Simulation summary

Calculations on Mg3Sb2 in C2/m with r²SCAN+rVV10 yield a shear modulus G of 16.8 GPa, a Young modulus of 44.5 GPa, a ν of 0.32, a density of 3.90 g cm⁻³, a K of 40.8 GPa and an AU of 2.9. Experimentally, Mg3Sb2 (P-3m1) has a shear modulus of 15.7 GPa (resonant ultrasound spectroscopy) and a Young's modulus of 41 GPa (approximate value). Experimentally, Mg3Sb2 (hexagonal, P-3m1) has a density of 4 g/cm³. Experimentally, Mg3Sb2 (trigonal CaAl2Si2-type, P-3m1) has a bulk modulus of 38 GPa (300 K, equation of state fit to powder XRD).

Calculations on AlGe₂Sc in I4/mmm with r²SCAN yield a shear modulus G of 46.0 GPa, a Young modulus of 116 GPa, a ν of 0.26, a density of 5.10 g cm⁻³, a K of 78.5 GPa and an AU of 0.84.

Calculations on C₄H₆O₆Zn in P2₁/c with r²SCAN+rVV10 yield a shear modulus G of 23.4 GPa, a Young modulus of 59.3 GPa, a ν of 0.27, a density of 2.42 g cm⁻³, a K of 31.5 GPa and an AU of 4.1.

With r²SCAN, we obtain for Ba₂Pd₉Sr in R-3m a shear modulus G of 31.1 GPa, a Young modulus of 84.3 GPa, a ν of 0.35, a density of 9.11 g cm⁻³, a K of 95.7 GPa and an AU of 0.32.

Calculations on Ca₂PdRuSn₄ in Amm2 with r²SCAN yield a shear modulus G of 36.7 GPa, a Young modulus of 94.1 GPa, a ν of 0.28, a density of 7.01 g cm⁻³, a K of 69.6 GPa and an AU of 0.93.

Calculations on PdPt₂Zn in Cmmm with r²SCAN yield a shear modulus G of 71.0 GPa, a Young modulus of 192 GPa, a ν of 0.35, a density of 15.9 g cm⁻³, a K of 216 GPa and an AU of 0.60.

Calculations on GeSb4Se4 in P-3m1 with r²SCAN+rVV10 yield a shear modulus G of 22.2 GPa, a Young modulus of 55.0 GPa, a ν of 0.24, a density of 5.94 g cm⁻³, a K of 29.4 GPa and an AU of 2.7.

With r²SCAN, we obtain for Ru₃Ta₄V in Pmmm a shear modulus G of 100 GPa, a Young modulus of 267 GPa, a ν of 0.33, a density of 14.3 g cm⁻³, a K of 258 GPa and an AU of 0.18.

With r²SCAN, we obtain for Au₃Ba₈Rh in C222 a shear modulus G of 7.7 GPa, a Young modulus of 19.6 GPa, a ν of 0.27, a density of 5.16 g cm⁻³, a K of 13.8 GPa and an AU of 0.19.

With r²SCAN+rVV10, we obtain for Nd5CuBi3 in P63/mcm a shear modulus G of 27.1 GPa, a Young modulus of 71.1 GPa, a ν of 0.31, a density of 9.05 g cm⁻³, a K of 62.4 GPa and an AU of 0.18.

Calculations on Ga₈In₂Zn in P4/mmm with r²SCAN yield a shear modulus G of 9.1 GPa, a Young modulus of 25.8 GPa, a ν of 0.41, a density of 6.46 g cm⁻³, a K of 46.8 GPa and an AU of 0.77.

Calculations on pyrochlore gadolinium stannate with r²SCAN yield a shear modulus G of 98.6 GPa, a Young modulus of 251 GPa, a ν of 0.27, a density of 7.67 g cm⁻³, a K of 184 GPa and an AU of 0.00. As measured, Gd2Sn2O7 (Fd-3m) has a bulk modulus of 193 GPa (polycrystal, ultrasonic resonance).

With r²SCAN, we obtain for O₆ScY₃ in R-3 a shear modulus G of 68.3 GPa, a Young modulus of 179 GPa, a ν of 0.31, a density of 4.80 g cm⁻³, a K of 155 GPa and an AU of 0.28.

Calculations on CrFeV₂ in P4/mmm with r²SCAN yield a shear modulus G of 96.6 GPa, a Young modulus of 229 GPa, a ν of 0.19, a density of 6.86 g cm⁻³, a K of 122 GPa and an AU of 0.21.

With r²SCAN+rVV10, we obtain for K3Ba2US6 in C2/m a shear modulus G of 19.5 GPa, a Young modulus of 48.9 GPa, a ν of 0.26, a density of 3.81 g cm⁻³, a K of 32.4 GPa and an AU of 0.36.

Calculations on Ca₂GaSn₂ in C2/m with r²SCAN yield a shear modulus G of 16.4 GPa, a Young modulus of 43.8 GPa, a ν of 0.33, a density of 4.76 g cm⁻³, a K of 43.7 GPa and an AU of 3.6.

With r²SCAN, we obtain for KLaO₄Ti in P4/nmm a shear modulus G of 48.9 GPa, a Young modulus of 127 GPa, a ν of 0.29, a density of 4.85 g cm⁻³, a K of 101 GPa and an AU of 0.81.

With r²SCAN, we obtain for Ag₆La₅Sc in Immm a shear modulus G of 16.4 GPa, a Young modulus of 44.6 GPa, a ν of 0.36, a density of 7.31 g cm⁻³, a K of 54.6 GPa and an AU of 0.32.

With r²SCAN, we obtain for CsWSbO6 in Ima2 a shear modulus G of 80.2 GPa, a Young modulus of 197 GPa, a ν of 0.23, a density of 6.45 g cm⁻³, a K of 120 GPa and an AU of 0.30.

Calculations on NiO₆RhTe in P4₂nm with r²SCAN+U yield a shear modulus G of 96.0 GPa, a Young modulus of 250 GPa, a ν of 0.30, a density of 6.65 g cm⁻³, a K of 210 GPa and an AU of 1.6.

With r²SCAN, we obtain for GeIr in P6₃/mmc a shear modulus G of 78.3 GPa, a Young modulus of 209 GPa, a ν of 0.33, a density of 13.6 g cm⁻³, a K of 203 GPa and an AU of 1.6.

With r²SCAN, we obtain for Ag₃F₁₂KMg₄ in Im-3 a shear modulus G of 42.0 GPa, a Young modulus of 109 GPa, a ν of 0.30, a density of 4.73 g cm⁻³, a K of 90.7 GPa and an AU of 0.00.

Calculations on LaSc2S3 in P-3m1 with r²SCAN yield a shear modulus G of 51.1 GPa, a Young modulus of 130 GPa, a ν of 0.27, a density of 4.48 g cm⁻³, a K of 95.6 GPa and an AU of 1.6.

Calculations on FeGa₃La₄O₁₂ in P-1 with r²SCAN+U yield a shear modulus G of 87.8 GPa, a Young modulus of 226 GPa, a ν of 0.29, a density of 7.04 g cm⁻³, a K of 177 GPa and an AU of 0.12.